triclinic C18H14O2S2 (space group P-1)
functional: HSE06+D3(BJ)
calculated band gap: 1.34 eV

orthorhombic C2N2S (space group Cmce)
functional: HSE06+D3
calculated band gap: 5.21 eV

orthorhombic Sr3SnTe4 (space group Pmm2), uniaxial strain ∥ [001]: +2%, transverse dimensions constant
functional: HSE06
calculated band gap: 1.34 eV

4H-GeC, uniaxial strain ∥ [0001]: -4.5%, transverse dimensions constant
functional: GW (G0W0 from PBEsol)
calculated band gap: 2.46 eV

WO3 (space group P-421m), -2.4% uniaxial strain along [001], other dimensions held
functional: HSE06
calculated band gap: 2.67 eV
experimental value: unstrained WO3 (P21/c): band gap 2.76 eV

rhombohedral Mg2Zn2S3Te (space group R3m)
functional: HSE06
calculated band gap: 1.21 eV

monoclinic CaIn2SiO6 (space group Cc), pressure: 8 GPa
functional: optPBE-vdW
calculated band gap: 2.48 eV

CoI3 (space group C2/m), -0.8% uniaxial strain along [010]
functional: HSE06
calculated band gap: 1.56 eV

MnPd3Au4 (space group Immm)
functional: PBEsol
calculated band gap: 0.00 eV

monoclinic Cd5Hg3S7Te (space group Cm)
functional: PBEsol
calculated band gap: 0.20 eV

orthorhombic Cu2In3Sn (space group Cmmm)
functional: HSE06
calculated band gap: 0.00 eV

Hf2CoNiSi2Ge2 (space group Pm), Pm order with 75% unlike pairs
functional: HSE06
calculated band gap: 0.00 eV

TaWRh4Ni2 (space group C2)
functional: HSE06
calculated band gap: 0.00 eV

monoclinic ZnCdSn4O6 (space group Pm)
functional: HSE06
calculated band gap: 1.04 eV

trigonal In3Al3P2As4 (space group P3m1), +1.5% (0001) biaxial strain, out-of-plane dimension fixed
functional: HSE06
calculated band gap: 1.25 eV

monoclinic MnBPb (space group P2_1/m), collinear uudd ordering
functional: HSE06
calculated band gap: 0.00 eV

orthorhombic Ca4AgSnN2 (space group Amm2), ε_[001] = +1.2%, uniaxial
functional: r2SCAN-L
calculated band gap: 0.00 eV

monoclinic In3GaPSb3 (space group Pm)
functional: optB88-vdW
calculated band gap: 0.00 eV

orthorhombic Ga4BPAs4 (space group Imm2), -1% equibiaxial strain in (100)
functional: vdW-DF3-opt2
calculated band gap: 0.19 eV

rhombohedral PbBi2S4 (space group R-3m), -3% equibiaxial strain in (0001)
functional: HSE06
calculated band gap: 1.43 eV

monoclinic C4H7I2NO2 (space group Cc)
functional: HSE06
calculated band gap: 3.28 eV

Ta5C3P2 (space group R-3m), +3% uniaxial strain along [0001], other dimensions held
functional: PBEsol
calculated band gap: 0.00 eV

hexagonal GdH3 (space group P6_3/mmc), +2% (0001) biaxial strain, out-of-plane dimension fixed
functional: HSE06
calculated band gap: 0.00 eV
experimental value: GdH3 (P-3c1): optical gap 2.55 eV (at an unstated temperature, by optical transmission, on a film)

rhombohedral In2B2PSb3 (space group R3m)
functional: r2SCAN
calculated band gap: 0.00 eV